With revTPSS, we obtain for SrZrZn$_{4}$Sb$_{4}$ [P2/m] (biaxially strained by +3% in the (001) plane) a density of states within about 0.2 eV of the Fermi level of 0.502 states/eV per atom.

With LDA, we obtain for GaSb [P4/nmm] (remark: doubtful) a density of states within about 0.2 eV of the Fermi level of 0.493 states/eV per atom and a mean Fermi velocity of 8.568 10⁵ m/s.

With SCAN, we obtain for ZnGeNAs [P3m1] a density of states within about 0.2 eV of the Fermi level of 0.509 states/eV per atom.

With optB88-vdW, we obtain for LiMgAgSn [F$\bar{4}$3m] a density of states within about 0.2 eV of the Fermi level of 0.200 states/eV per atom, a mean Fermi velocity of 9.264 10⁵ m/s, a shear modulus (Hill average) of 13.41 GPa, a Young's modulus (Hill average) of 37.14 GPa, an elastic constant C11 of 55.31 GPa and an elastic constant C12 of 53.26 GPa.

Calculations on HfTa$_{2}$S$_{5}$Se [P3m1] with PBE+D3(BJ) yield a density of states within about 0.2 eV of the Fermi level of 0.435 states/eV per atom.

Calculations on Ni2Pt2GeSi3 [Pm] with rSCAN yield a density of states within about 0.2 eV of the Fermi level of 0.238 states/eV per atom.

Calculations on La$_{2}$AgInSb$_{4}$ [P$\bar{4}$m2] (under an applied pressure of 3 GPa) with r²SCAN yield a density of states within about 0.2 eV of the Fermi level of 0.410 states/eV per atom.

Calculations on Pb$_{2}$HgTe$_{3}$ [Imm2] (constrained to the Cd$_{2}$HgTe$_{3}$ lattice) with r²SCAN+rVV10 yield a density of states within about 0.2 eV of the Fermi level of 0.311 states/eV per atom.

Calculations on CoAuSn$_{8}$ [C222] with PBE yield a density of states within about 0.2 eV of the Fermi level of 0.427 states/eV per atom.

Calculations on V$_{4}$HfCN$_{4}$ [R3m] with r²SCAN yield a density of states within about 0.2 eV of the Fermi level of 0.652 states/eV per atom.

Calculations on PdCu3InBi [P-6m2] with LAK yield a density of states within about 0.2 eV of the Fermi level of 0.321 states/eV per atom.

With rev-vdW-DF2, we obtain for IrRhPt$_{6}$ [P$\bar{6}$m2] (under biaxial strain of -3.6% in the (0001) plane, other dimensions fixed) a density of states within about 0.2 eV of the Fermi level of 1.540 states/eV per atom.

Calculations on PdNiGe$_{2}$ [Pmn2$_{1}$] (biaxially strained by +0.75% in the (001) plane) with PBEsol yield a density of states within about 0.2 eV of the Fermi level of 0.301 states/eV per atom, an energy relative to the unstrained cell of 0.870 meV/atom and a mean in-plane stress, positive in tension of 1.462 GPa.

With MS2, we obtain for CrB-type HfAl [Cmcm] (at 20 GPa) a density of states within about 0.2 eV of the Fermi level of 0.522 states/eV per atom and a mean Fermi velocity of 4.886 10⁵ m/s.

With LDA, we obtain for FeCoB [Ima2] (under biaxial strain of +1.5% in the (001) plane, other dimensions fixed) a density of states within about 0.2 eV of the Fermi level of 0.818 states/eV per atom, a spin polarisation near the Fermi level of -29.41 % and a largest spin moment on one atom of 1.864 μB.

Calculations on NbNi [P$\bar{6}$m2] with PBEsol yield a density of states within about 0.2 eV of the Fermi level of 0.831 states/eV per atom and a mean Fermi velocity of 4.056 10⁵ m/s.

Experimentally, SrRuO3 (Pnma) has an ordered moment of 1.4 μB (for Ru, at a low temperature, by neutron diffraction, on a powder). Calculations on tetragonal perovskite SrRuO$_{3}$ [I4/mcm] (+3% [110] uniaxial strain) with LDA yield a density of states within about 0.2 eV of the Fermi level of 0.749 states/eV per atom, a spin polarisation near the Fermi level of -13.85 % and a largest spin moment on one atom of 0.854 μB.

Calculations on Ag2InSn [Cmmm] (-1% biaxial strain in the (010) plane) with r²SCAN+rVV10 (remark: doubtful) yield a density of states within about 0.2 eV of the Fermi level of 0.268 states/eV per atom.

With PW91, we obtain for γ-TiH [P4$_{2}$/mmc] (biaxially strained by +3% in the (001) plane) a density of states within about 0.2 eV of the Fermi level of 0.644 states/eV per atom, a mean Fermi velocity of 2.442 10⁵ m/s and a mean in-plane stress, positive in tension of 4.661 GPa.

With LDA (VWN), we obtain for Pd$_{4}$GeSi [C2/m] (under an applied pressure of 6 GPa) a density of states within about 0.2 eV of the Fermi level of 0.347 states/eV per atom.

Calculations on InAlAs$_{2}$ [P$\bar{3}$m1] with optB88-vdW yield a density of states within about 0.2 eV of the Fermi level of 0.447 states/eV per atom and a mean Fermi velocity of 6.194 10⁵ m/s.

With PBE, we obtain for Ta2VCN2 [Amm2] a density of states within about 0.2 eV of the Fermi level of 0.211 states/eV per atom.

Calculations on a freestanding sheet of SrSbSe$_{2}$Br with PBE yield a density of states within about 0.2 eV of the Fermi level of 0.361 states/eV per atom.

With WC, we obtain for cubic perovskite SrNbO3 [Pm-3m] (-1.5% uniaxial strain along [110]) a density of states within about 0.2 eV of the Fermi level of 0.247 states/eV per atom.

Calculations on AlB2-type YSi$_{2}$ with LDA yield a density of states within about 0.2 eV of the Fermi level of 0.603 states/eV per atom.

With optB88-vdW, we obtain for Co$_{2}$NiSi$_{6}$ [I4/mmm] (biaxially strained by +2% in the (100) plane) a density of states within about 0.2 eV of the Fermi level of 0.274 states/eV per atom.

Calculations on TiRu [Pm$\bar{3}$m] (constrained to the VRu lattice) with LAK yield a density of states within about 0.2 eV of the Fermi level of 0.217 states/eV per atom and a mean Fermi velocity of 7.400 10⁵ m/s.

Calculations on Pd$_{3}$Au$_{3}$Ge$_{2}$ [R$\bar{3}$m] (under an applied pressure of 4 GPa) with PBE yield a density of states within about 0.2 eV of the Fermi level of 0.398 states/eV per atom.

With PBE, we obtain for Al$_{2}$PCl [R$\bar{3}$m] (constrained to the In$_{2}$PCl lattice) a density of states within about 0.2 eV of the Fermi level of 0.323 states/eV per atom.

With PBEsol, we obtain for TaTi$_{2}$N$_{3}$ [Cm] a density of states within about 0.2 eV of the Fermi level of 0.711 states/eV per atom.

Calculations on Si5C2Ge3 [I-4m2] with PBE yield a density of states within about 0.2 eV of the Fermi level of 0.125 states/eV per atom.

Calculations on WReSSe3 [P3m1] with LDA yield a density of states within about 0.2 eV of the Fermi level of 0.609 states/eV per atom and a largest spin moment on one atom of 0.000 μB.